DFT results

MnTe (space group P6_3/mmc) / LDA (remark: not the ground state) / density of electronic states g(E) within roughly 0.4 eV on either side of the Fermi level: 1.175 states/eV per atom / spin polarization near the Fermi level: -46.11 % / largest local spin magnetic moment μ_spin: 3.153 Bohr magnetons [expt.: ordered moment = 4.62 μB (for Mn, at 2 K, by neutron diffraction, on a single crystal)]
NbIr2Co (space group Ama2) / PBEsol / ΔEf: -0.5 eV atom⁻¹